First-principles data

1. Nb2Pt3S6Se4 (P3m1, No. 156), neutral missing sulfur atom (v_S) (site 3 of 6), 45 atoms per supercell, pure elements as reference: HSE06+D3(BJ) (remark: doubtful: it includes the strain energy of another functional's geometry) E_form 2.62 eV
2. TiMo4 (R-3m, No. 166), silver atom occupying a titanium lattice site (Ag_Ti), substitution level 1/7: rMS-RPBEl (remark: doubtful: it includes the strain energy of another functional's geometry) substitution energy E_sub 2.59 eV
3. Rb2PdF3Br(110) surface (Amm2, No. 38), 7.2 Å thick layer: HISS (remark: doubtful: it includes the strain energy of another functional's geometry) surface energy per unit area 0.18 J m-2
4. Ti2TaSi5Ge (P1, No. 1): DFT-r2SCAN ΔHf -0.48 eV per atom
5. Pt8PdAl2(001) surface (C2/m, No. 12), 11.9 Å thick layer: vdW-DF3-opt2 (remark: doubtful: it includes the strain energy of another functional's geometry) surface energy per unit area 2.12 J m-2
6. Sc3Pt2Zn9 (C2/m, No. 12): DFT-PBEsol DOS near EF (about ±0.4 eV) 0.482 states/eV per atom
7. Mg2BiO4 (I4_1/amd, No. 141), neutral missing magnesium atom (v_Mg), 28-atom simulation cell: r2SCAN+SOC DOS near EF (about ±0.4 eV) 0.169 states/eV per atom
8. Ni6Cu5Al (Immm, No. 71): EAM (force field) volume 11.6 Å³/atom
9. Mn2FeGe (F-43m, No. 216): PET-OMat-S (machine-learned potential) volume 11.6 Å³/atom
10. VNi2 (C2/m, No. 12): SG4 volume 11.0 Å³/atom [measured: VNi2 (Immm): volume 11.57 Å³/atom (diffraction)]
11. Mg3HfPd4 (P4/mmm, No. 123): PET-OMat-S (machine-learned potential) polycrystalline shear modulus in the Voigt-Reuss-Hill approximation 20.68 GPa, Hill-averaged Young's modulus 57.79 GPa, elastic constant C11 97.47 GPa, elastic constant C12 91.07 GPa, elastic constant C13 90.88 GPa, elastic constant C33 101.9 GPa
12. Pd2AgCu3 (P4/mmm, No. 123): r2SCAN+rVV10+SOC volume 13.4 Å³/atom
13. MgBeZn2Te4(11-20) surface (P3m1, No. 156), 10.6 Å thick layer: HISS theoretical min. direct gap 3.354 eV
14. Mo2V2S5Te3 (P3m1, No. 156): rVV10 DOS near EF (about ±0.4 eV) 0.436 states/eV per atom, spin polarisation near the Fermi level -19.93 %, maximum site-projected spin moment 0.724 μB
15. Zr4NiZn3(110) surface (P4/mmm, No. 123), 6.9 Å thick layer: HISS work function 4.10 eV
16. Hf5NbRu6(001) surface (Immm, No. 71), 6.8 Å thick layer: DFT-r2SCAN surface energy per unit area 2.39 J m-2
17. V2W2CN3 (Fmm2, No. 42), phosphorus atom occupying a nitrogen lattice site (P_N) (next to 4 V and 2 W), substitution level 1/9: PBEsol+DMFT largest lasting magnetic moment of any d shell in the paramagnetic regime 0.099 μB, max. d-shell μ_inst 1.719 μB
18. Rh4NiSi2 (R-3m, No. 166): DFT-PBEsol lowest Γ-point phonon frequency excluding acoustic modes (imaginary reported as negative) 141.9 cm^-1
19. KNO2(010) surface (P2_1/c, No. 14), 14.3 Å thick layer: DFT-HSE06 surface energy per unit area 0.20 J m-2
20. Cd4SSe2Te (I-42m, No. 121), iodine atom occupying a selenium lattice site (I_Se), substitution level 1/8: DFT-HSE06 theoretical widest gap in the density of states around EF 1.427 eV, theoretical energy of the lowest unoccupied state relative to the highest occupied state 0.000 eV
21. Ag2PdSnF8 (P-1), (110) surface, 11.2 Å film: DFT-HSE06 ionization potential 7.83 eV
22. ScAlGeSe (I-4m2): DFT-r2SCAN DOS near EF (about ±0.4 eV) 0.314 states/eV per atom, enthalpy of mixing ΔH_mix from the P4/mmm end members Sc2GeSe and Al2GeSe 87.13 meV per atom
23. SrPtAl6 (P4/mmm, No. 123), neutral missing platinum atom (v_Pt), 32-atom simulation cell: HSE03+SOC DOS near EF (about ±0.4 eV) 0.270 states/eV per atom
24. SrGeP2O8 (C2/m, No. 12), lead atom occupying a germanium lattice site (Pb_Ge), substitution level 1/4: optB86b-vdW theoretical widest gap in the density of states around EF 2.675 eV, theoretical energy of the lowest unoccupied state relative to the highest occupied state 2.675 eV
25. In5GaP5As (Pmm2, No. 25), neutral missing indium atom (v_In) (site 5 of 5), 24 atoms per supercell, pure elements as reference: DFT-PBEsol E_form 3.19 eV
26. Ca2CdAs2 (Cmc2_1, No. 36): DFT-HSE06 cell parameter a 4.318 Å, lattice parameter b 16.45 Å, c-axis length 7.231 Å, crystal density 4.429 g/cm^3, average nearest-neighbor distance ⟨dNN⟩ 2.797 Å, shortest interatomic distance d_min 2.656 Å [measured: a = 4.316, b = 16.506, c = 7.142 Å (single crystal, single-crystal X-ray diffraction, on the paper's own axes)]
27. YCuSe2 (P21/c), La substituting for Y, 1 in 8: vdW-DF-C09 (remark: doubtful: it includes the strain energy of another functional's geometry) substitution energy E_sub -0.14 eV
28. fluorite-type AuIn2, gallium atom occupying an indium lattice site (Ga_In), substitution level 1/16: OFR2 (remark: doubtful) DOS near EF (about ±0.4 eV) 0.312 states/eV per atom
29. NbWMo3 (I4mm): DFT-r2SCAN cell parameter a 3.178 Å, c-axis length 15.97 Å, crystal density 11.62 g/cm^3, average nearest-neighbor distance ⟨dNN⟩ 2.735 Å, shortest interatomic distance d_min 2.722 Å
30. NbMoN(100) surface (P4/nmm, No. 129), 12.3 Å thick layer: DFT-PBEsol surface energy per unit area 3.29 J m-2
31. Mg2AgInSe4(010) surface (Cm, No. 8), 10.6 Å thick layer: DFT-PBEsol surface energy per unit area 0.38 J m-2
32. Y6C2PS3 (C2/m, No. 12): WC DOS near EF (about ±0.4 eV) 0.170 states/eV per atom